β-trisilicon tetranitride (0001) surface (P6$_3$/m), 4.3 Å slab by LDA => electron affinity χ 4.82 eV [observed: Si3N4 (amorphous): electron affinity = 2.1 eV]
BiSbTe3 (P2/m), Pb substituting for Bi, 25% Pb by PBE+D3(BJ) => a 7.477 angstrom, b-axis lattice constant 4.287 angstrom, c-axis lattice parameter 10.39 angstrom, mean distance between the dopant and its 6 nearest neighbours 3.172 angstrom, volume change per atom -0.944 %
lithium hexafluorohafnate (Li$_2$HfF$_6$) (P$\bar{3}$1m), (10$\bar{1}$0) surface plane, 17.2 Å slab by PBE => valence band maximum below the vacuum level 8.65 eV
zinc-blende ZnS (F-43m) by PBEsol => static k value 9.0 [observed: static permittivity = 8.32 (sphalerite, single crystal, clamped (constant strain))]
Ga$_4$Al$_3$BN$_4$As$_4$ (P3m1) by LDA => DOS within ~0.4 eV of E$_F$ 0.115 states/eV per atom
hcp zirconium by PBEsol => DOS within ~0.4 eV of E$_F$ 1.100 states/eV per atom
cubic zirconium oxide sulfide by HSE06@PBE => theoretical E$_g$ (direct) 4.497 eV
TaSiC$_2$ (11$\bar{2}$0) surface (P3m1), 9.6 Å slab by PBE => theoretical bandgap 0.00 eV
Th3Rh3Al2Ga (Amm2) by r²SCAN => D$_{calc}$ 10.19 g/cm3, mean NN distance 2.786 angstrom, a 4.143 angstrom, b-axis lattice constant 12.38 angstrom, c-axis lattice parameter 7.172 angstrom, average distance from Al to its 6 nearest neighbors 2.754 angstrom
Ga$_3$Al$_2$InN$_3$P$_3$ (P31m), neutral phosphorus vacancy ($\mathrm{V_{P}}$) (next to 1 Al and 3 Ga), 36 atoms per supercell, pure elements as reference by PET-OMAD-S (machine-learned potential) => ΔE$_f$ 0.94 eV
Mg3ZnSO3 (Amm2) by PBEsol => average volume per atom 11.3 A^3/atom
Bi$_3$SbSe$_3$Te$_3$ (Pm), two-dimensional structure, 1 layer thick by PBE+D3(BJ) => mean NN distance 2.912 angstrom, thickness t measured between outermost atomic centres 7.676 angstrom, a 4.201 angstrom, b-axis lattice constant 7.245 angstrom
SnCuO$_2$ (Cm) by rVV10 => E$_f$ -0.93 eV per atom
LiMgAs (F-43m), (110) surface, 4.4 Å film by HSE06@PBE => theoretical E$_g$ (direct) 2.330 eV
In$_2$PAs (I$\bar{4}$2d), neutral phosphorus-on-arsenic antisite ($\mathrm{P_{As}}$), 32-atom host supercell by PBEsol => theoretical occupied-unoccupied gap 0.104 eV
elemental silicon (Si), (001) surface plane, H-terminated 4.1 Å slab by MACE-MPA-0 (machine-learned potential) => γ (relative to bulk and molecular H$_2$) 0.442 J/m2
ScNi$_2$Si$_2$ (100) surface (I4/mmm), 7.6 Å slab by r²SCAN (remark: doubtful: it includes the strain energy of another functional's geometry) => surface energy γ 2.06 J/m2
L10 CuNi (P4/mmm) by PBEsol => VRH shear modulus G 73.93 GPa, E$_{VRH}$ 197.5 GPa, mixing energy relative to Ni and Cu in the Fm$\bar{3}$m structure 49.17 meV per atom, Poisson's ratio (Hill) 0.336, longitudinal sound velocity v$_l$ (polycrystalline) 5.632 km s⁻¹, transverse sound velocity v$_t$ of the polycrystalline aggregate 2.802 km s⁻¹ [observed: Cu0.5Ni0.5 (alloy, Fm-3m): Young's modulus = 200 GPa (film, homogeneous annealed foil, (111) texture, in-plane, microtensile test)]
Sn$_2$Si$_4$C$_3$Ge$_3$ (Cm) by r²SCAN (remark: doubtful: it includes the strain energy of another functional's geometry) => E$_f$ 0.47 eV per atom
Pb$_2$SnS$_2$Se (010) surface (Cm), 6.4 Å slab by PBE => mean NN distance 2.662 angstrom, film thickness t from the outermost nuclear positions 4.176 angstrom, closest atom–atom distance 2.425 angstrom
GaAlO$_3$ (Cm) by PBE+D3(BJ) => theoretical widest band gap in the vicinity of the Fermi level 3.231 eV, theoretical occupied-unoccupied gap 3.231 eV [observed: GaAlO3 (alloy, R-3c): band gap = 6.45 eV (film, XPS energy-loss onset)]
LaAlTa$_2$O$_8$ (Cm) by mBJ (remark: doubtful) => direction-averaged hole mass m$_h$ (harmonic mean) 3.640 m0
Co$_3$Ir (0001) surface (P6$_3$/mmc), 8.2 Å slab by PBE => DOS within ~0.2 eV of E$_F$ 1.337 states/eV per atom, electron spin polarization in an energy window around E$_F$ -28.33 %, max. atomic spin moment m$_s$ 1.722 μB
FeBiI (Pmn21), (100) surface, 9.3 Å film by PBE => surface energy γ 0.36 J/m2
RuFe$_2$Co$_2$Ni (I4mm) by PBEsol => D$_{calc}$ 9.739 g/cm3, mean NN distance 2.470 angstrom, a 3.579 angstrom, c-axis lattice parameter 20.73 angstrom, average distance from Ni to its 12 nearest neighbors 2.501 angstrom, average distance from Co to its 12 nearest neighbors 2.503 angstrom
niobium(IV) selenide (NbSe$_2$), neutral niobium vacancy ($\mathrm{V_{Nb}}$) in a sheet, with +2.4% equibiaxial in-plane strain applied to a 36-atom cell by GFN1-xTB (tight binding) => DOS within ~0.4 eV of E$_F$ 0.939 states/eV per atom
chromium(III) tantalate (CrTaO$_4$) (Cmmm) by PBEsol => average volume per atom 10.7 A^3/atom
SnPbS$_2$ (110) surface (P4/mmm), 5.9 Å slab by PBEsol => mean NN distance 2.592 angstrom, film thickness t from the outermost nuclear positions 2.952 angstrom, closest atom–atom distance 2.537 angstrom
ScPt$_3$, film, in (111) orientation,, roughly 9 angstroms thick by LDA => WF 5.22 eV
L21 ScCu$_2$In by PBE (remark: doubtful: it includes the strain energy of another functional's geometry) => E$_f$ -0.30 eV per atom
InAl$_4$P$_3$As$_2$ (Cm), germanium on the phosphorus site ($\mathrm{Ge_{P}}$) (next to 4 Al), 1-in-9 replacement by PBE => a 6.994 angstrom, b-axis lattice constant 4.041 angstrom, c-axis lattice parameter 16.59 angstrom, mean distance between the dopant and its 4 nearest neighbours 2.487 angstrom, volume change per atom 1.118 %
D011 nickel trialuminide, gallium on the aluminum site ($\mathrm{Ga_{Al}}$) (9-fold site), 4.17% Ga substitution by optB88-vdW => DOS within ~0.4 eV of E$_F$ 0.291 states/eV per atom